How well do first-principles methods describe orthorhombic SiSe2?

### Formation energy
| source | value | notes |
|---|---|---|
| r2SCAN | -0.517 eV/atom | calculated |
| r2SCANh | -0.544 eV/atom | calculated |
| rVV10 | -0.336 eV/atom | calculated |
| PBE0 | -0.542 eV/atom | calculated |
| r2SCAN0 | -0.579 eV/atom | calculated |
| MS2 | -0.446 eV/atom | calculated |
| HSE06 | -0.539 eV/atom | calculated |
| BEEF-vdW | -0.442 eV/atom | calculated |
| LDA | -0.375 eV/atom | calculated |
| PBE | -0.459 eV/atom | calculated |
| r2SCAN+D3 | -0.494 eV/atom | calculated |
| r2SCAN+rVV10 | -0.489 eV/atom | calculated |
| r2SCAN-L | -0.459 eV/atom | calculated |
| PBEsol | -0.407 eV/atom | calculated |
| lab | -180 kJ/mol, or -0.61 eV/atom | formation enthalpy, 298 K, thermochemical tables |

### Density
| source | value | notes |
|---|---|---|
| r2SCAN+D3(BJ) | 3.681 g/cm³ | calculated |
| rev-vdW-DF2 | 3.71 g/cm³ | calculated |
| r2SCAN+rVV10 | 3.68 g/cm³ | calculated |
| r2SCAN+D4 | 3.62 g/cm³ | calculated |
| PBE+D3(BJ) | 3.806 g/cm³ | calculated |
| lab | 3.65 g/cm³ | - |

### Highest zone-center phonon (calculated without LO-TO splitting)
| source | value | notes |
|---|---|---|
| PBE+D3(BJ) | 492.4 cm⁻¹ | calculated |
| PET-OMat-S+D3(BJ) (machine-learned potential) | 489.1 cm⁻¹ | calculated |
| MACE-MPA-0+D3(BJ) (machine-learned potential) | 451.2 cm⁻¹ | calculated |
| CHGNet 0.3.0+D3(BJ) (machine-learned potential) | 427.1 cm⁻¹ | calculated |
| r2SCAN+D3(BJ) | 507.8 cm⁻¹ | calculated |
| rev-vdW-DF2 | 483.9 cm⁻¹ | calculated |
| PET-MAD-S 1.6+D3(BJ) (machine-learned potential) | 510.1 cm⁻¹ | calculated |
| LDA | 502.6 cm⁻¹ | calculated |
| r2SCAN+rVV10 | 505 cm⁻¹ | calculated |
| lab | 515 cm⁻¹ | bulk chain structure of edge-sharing tetrahedra, Raman |